{"compound": "BaZnW2Te6", "space_group": "P-1", "method": "DFT-r2SCAN", "V/N [A^3/atom]": 32}
{"compound": "tin monoxide (SnO)", "space_group": "Pmn21", "method": "r2SCAN+rVV10", "V/N [A^3/atom]": 19, "lab value": "SnO (P4/nmm): volume 17.48 Å³/atom (diffraction)"}
{"compound": "Ti2TaC", "space_group": "P21/m", "system": "spin polarisation off", "method": "DFT-r2SCAN", "V/N [A^3/atom]": 15}
{"compound": "Mg3Rh2Sb4", "space_group": "P-3m1", "method": "r2SCAN+rVV10", "V/N [A^3/atom]": 22}
{"compound": "Sr3Fe4O9", "space_group": "Im-3", "method": "r2SCAN+U", "V/N [A^3/atom]": 16}
{"compound": "lanthanum borate (LaBO3)", "space_group": "R3m", "method": "DFT-HSE06", "V/N [A^3/atom]": 12, "lab value": "LaBO3 (Pnma): volume 12.39 Å³/atom (296 K, diffraction)"}
{"compound": "BaPbCr2O5", "space_group": "P21/m", "method": "r2SCAN+U", "V/N [A^3/atom]": 14}
{"compound": "Y2Te2S", "space_group": "Pbcn", "method": "r2SCAN+rVV10", "V/N [A^3/atom]": 31}
{"compound": "Zn4Fe19O32", "space_group": "Cm", "method": "r2SCAN+U", "V/N [A^3/atom]": 11}
{"compound": "BeB4C2N2", "space_group": "Pnma", "method": "DFT-r2SCAN", "V/N [A^3/atom]": 8}
{"compound": "V2CS2", "space_group": "P-3m1", "method": "DFT-r2SCAN", "V/N [A^3/atom]": 14}
{"compound": "YMoN2", "space_group": "Pnma", "method": "DFT-r2SCAN", "V/N [A^3/atom]": 12}
{"compound": "tetragonal palladium oxide", "space_group": "P42/mmc", "method": "DFT-HSE06", "V/N [A^3/atom]": 12, "lab value": "volume 12.23 Å³/atom (diffraction)"}
{"compound": "MnFeSe2I", "space_group": "I41/amd", "method": "r2SCAN+rVV10", "V/N [A^3/atom]": 24}
{"compound": "ErMn2Ge2", "space_group": "I4/mmm", "method": "DFT-r2SCAN", "V/N [A^3/atom]": 18}
{"compound": "BiCuNi2O6", "space_group": "Cmmm", "method": "HSE06+D3", "V/N [A^3/atom]": 11}